First-principles data

crystal  symmetry  functional  ΔEf [eV/atom]  lab value
Cr2Zr2SiO12  #15  r2SCAN meta-GGA  -2.64  -
Ga15Si2N15  R3m  r2SCAN meta-GGA  -0.53  -
farringtonite Mg3(PO4)2  P21/c  r2SCAN meta-GGA  -2.85  formation enthalpy -3745.1 kJ/mol (farringtonite, 298.15 K)
Mn3NiGe3  Pnma  r2SCAN meta-GGA  -0.18  -
Na3AuAl4Si8O24  P2  r2SCAN meta-GGA  -2.86  -
TlGa9(OH)10F20  #2  r2SCAN meta-GGA  -2.16  -
aluminum orthophosphate-31  -  HSE06 hybrid DFT  -2.78  AlPO4 (berlinite, P3121): formation enthalpy -1733.9 kJ/mol, or -2.9951 eV/atom (single crystal, 298 K)
Nb4PS9  P3m1  r²SCAN+rVV10  -0.94  -
LiNbFeSi  #216  r2SCAN meta-GGA  -0.33  -
CsGaGe4Se10  #82  r²SCAN+rVV10  -0.49  -
Fe3NiAl4  #123  r2SCAN meta-GGA  -0.33  -
GaAl3Te6  #4  r²SCAN+rVV10  -0.48  -
Sm3Hf(HO2)(SeO4)4(OH)4·3H2O  #1  r²SCAN+rVV10  -1.60  -
MgPt7  #225  r2SCAN meta-GGA  -0.35  formation enthalpy -211.2 kJ/mol (powder, 298 K, solution calorimetry in liquid tin)
Co3Si  #65  r2SCAN meta-GGA  -0.22  -
Na2Sr3LaCuZn4GeSi4  R3m  r²SCAN+rVV10  -0.45  -
Ta3VN4  #187  r2SCAN meta-GGA  -1.30  -
In2Sn2O7  #62  r2SCAN meta-GGA  -1.79  -
Ni5RuAl3Te  #129  r2SCAN meta-GGA  -0.46  -
C15 ZrW2  -  r2SCAN meta-GGA  -0.14  -
RhPtBi2  #164  OFR2  -0.22  -
Bi2Sb3Te5  Pm  r²SCAN+U+rVV10  -0.14  -
Ag2CdGeS4  #82  r²SCAN+rVV10  -0.43  -
Ac4O5S  #164  r²SCAN+rVV10  -3.55  -
Hf4Zr2TiN8  #139  r2SCAN meta-GGA  -1.90  -
CrPa2O8  #2  r2SCAN meta-GGA  -3.07  -
chalcopyrite silver aluminum disulfide  -  HSE06 hybrid DFT  -0.91  -
SrCu9Al4  #140  r2SCAN meta-GGA  -0.25  -
Hg8Cd7PdO16  #2  HSE06 hybrid DFT  -0.63  -
Cu7Ge2  #11  r2SCAN meta-GGA  0.01  -
CuGe16F31  #1  r²SCAN+D4  -2.08  -
TiNbMoN3  #146  r2SCAN meta-GGA  -1.28  -